Computed values

* BiNbO4(1 1 0) surface [Cmc2_1, no. 36], 11.3 Å slab: MS2 ionization potential (IP) 6.54 eV
* BaTeSe2(0 0 1) surface [C2/c, no. 15], 7.2 Å slab: r2SCAN ionization potential (IP) 4.69 eV
* NaAcTe2(11-20) surface [R-3m, no. 166], 4.7 Å slab: N12-SX ionization potential (IP) 5.26 eV
* Rb2NaMnO4(0 1 0) surface [P2_1/m, no. 11], 8.9 Å slab: r2SCAN ionization potential (IP) 4.07 eV
* Sr3As2(0 1 0) surface [Immm, no. 71], 6.0 Å slab: HSE06 ionization potential (IP) 3.24 eV
* InAl4AsSb4(11-20) surface [R3m, no. 160], 4.3 Å slab: r2SCAN ionization potential (IP) 5.43 eV
* Hg2SiS4 [I-42m], (101) surface, 5.0 Å film: PBEsol ionization potential (IP) 6.27 eV
* ZrS2(0 0 1) surface [Fd-3m, no. 227], 12.9 Å slab: HISS ionization potential (IP) 6.83 eV; vs experiment: ZrS2 (P-3m1): ionisation energy 6.9 eV (single crystal, (001) face, photoemission threshold)
* Pb3CdSeTe3(0 1 0) surface [Cm, no. 8], 11.0 Å slab: LDA ionization potential (IP) 4.70 eV
* GaAl4PAs4(0 1 0) surface [Cm, no. 8], 8.0 Å slab: HSE06 ionization potential (IP) 5.86 eV
* Mg2GeO4(0 1 0) surface [Pbam, no. 55], 13.5 Å slab: LDA ionization potential (IP) 6.54 eV
* HgZn2S3(1 1 0) surface [P2_1, no. 4], 11.4 Å slab: HSE06 ionization potential (IP) 6.56 eV